In₅Bi (R3̄m, rhombohedral), neutral In-on-Bi antisite defect (In_Bi), supercell size: 24 atoms; GGA-PBE; DOS within ~0.4 eV of EF 0.422 states/eV per atom
SnGeCSi9 (Cm); PET-OMAD-S (machine-learned potential); V/N 19.3 Å3/atom
BiSb7 (R3m), neutral Sb vacancy (site 1 of 3), 32-atom cell, Sb-rich; r²SCAN (remark: doubtful); ΔEf 1.77 eV
NbWMo₂S₈ (Cm, monoclinic), isolated sheet, 2-layer-thick film; PBE+D3(BJ); cleavage energy Ecl 0.62 J/m2
bcc columbium(111) slab, film 10.5 angstroms in thickness; GGA-PBE; DOS within ~0.2 eV of EF 1.299 states/eV per atom
PbSnSeTe(112̄0) slab (R3m, rhombohedral), film 4.4 angstroms in thickness; HSE06@PBE; computed minimum direct energy gap 1.610 eV
In₃GaSe₄ (P3m1, trigonal), neutral vacant In site (Va_In) (site 2 of 3), supercell size: 32 atoms; rev-vdW-DF2 (remark: doubtful); total spin magnetic moment of the cell 0.333 Bohr magnetons; maximum local spin moment 0.060 Bohr magnetons
Ga₃BP₄ (R3m, rhombohedral); PET-OMAD-S (machine-learned potential); Voigt–Reuss–Hill shear modulus 53.54 GPa; Hill-averaged Young's modulus 135.0 GPa; C11 165.6 GPa; C12 59.90 GPa; C13 47.61 GPa; C33 205.9 GPa
MnO2 (P42nm); GGA-PBE; maximum local spin moment 2.510 Bohr magnetons; vs expt.: MnO2 (P42/mnm): ordered moment = 2.34 μB (for Mn)
HfTiSi2, (010) film, about 10 Å thick (on the ordered crystal's own axes), with Zr for the outermost Hf; GGA-PBE; average nearest-neighbor distance 2.522 Å; thickness d from the bottommost to the topmost atom 9.332 Å; first-neighbor distance from a substitutional site to the film's host atoms 2.593 Å
Ru₃Sb(111) slab (Pm3̄m, cubic), film 4.5 angstroms in thickness; RPBE; DOS within ~0.2 eV of EF 1.630 states/eV per atom
RbLi₂H₃ (P3̄m1, trigonal), substitutional Cd on the Li site (Cd_Li), 1 of 8 replaced; r²SCAN; lattice parameter along the a axis 3.332 Å; lattice parameter c 8.539 Å
CdZn₃Te₄ (P3m1, trigonal), neutral vacant Zn site (Va_Zn) (site 2 of 3), supercell size: 32 atoms; GGA-PBEsol; mean outward displacement of first-shell atoms from the defect site -0.151 Å; maximum host-atom displacement Δr_max 0.221 Å
elemental lead, slab cut parallel to the (0001) plane, thickness of about 12 Å, with substitution of the outermost Pb by Sn; MS2; DOS within ~0.2 eV of EF 0.544 states/eV per atom
Ni2GeSi (P21/m); MACE-MPA-0 (machine-learned potential) (remark: without LO-TO splitting); top zone-centre optical mode 355 cm-1
Janus PtSSe; optB88-vdW (remark: doubtful: it relaxed to a cell whose proportions differ from the given one's by over 8%); DOS within ~0.2 eV of EF 0.065 states/eV per atom
Li₂CdSiGe₂ (R3m, rhombohedral), substitutional Zn on the Li site (Zn_Li) (site 2 of 2), 1 of 8 replaced; GGA-PBEsol; DOS within ~0.4 eV of EF 0.236 states/eV per atom
HgZn3S4 (Cm), (010) surface, 5.8 Å film; GGA-PBEsol; valence band maximum below the vacuum level 6.07 eV
CdHgSeTe (P3m1), (11-20) surface, 6.7 Å film; GGA-PBEsol; average nearest-neighbor distance 2.645 Å; geometric slab thickness excluding atomic radii 4.975 Å; shortest interatomic contact 2.576 Å
Mg2SnSe3 (Immm), Bi substituting for Sn, 1 in 5; PW91; computed width of the largest electronic gap close to EF 0.836 eV; computed energy gap between occupied and unoccupied states 0.000 eV
Ti₄HgPbC₂(112̄0) slab (P6̄m2, hexagonal), film 7.8 angstroms in thickness; GGA-PBE; workfunction 3.06 eV
Mn₂Cu₃(100) slab (C2/m, monoclinic), film 3.7 angstroms in thickness; GGA-PBEsol; computed E_gap 0.00 eV
WMoSe₂Te₂ (Cm, monoclinic), isolated sheet, 2-layer-thick film; vdW-DF-C09; computed E_gap 1.04 eV
tiemannite (mercury(II) selenide), (110) facet, film 19.9 angstroms in thickness; GGA-PBE; surface energy γ 0.14 J/m2